Simulation summary

2H-Si₀.₅Ge₀.₅
functional: DFT-PBEsol
volume: 21.2 Å³/atom

SbFeNi₂O₆ [R3], -1% biaxial strain in the (0001) plane
functional: DFT-PBE
volume: 10.3 Å³/atom

Cd₆S₅Se [P3̄m1]
functional: DFT-PBEsol
volume: 20.2 Å³/atom

NbAs [I4₁md]
functional: DFT-PBEsol
volume: 17.2 Å³/atom
observed: volume = 17.39 Å³/atom (diffraction)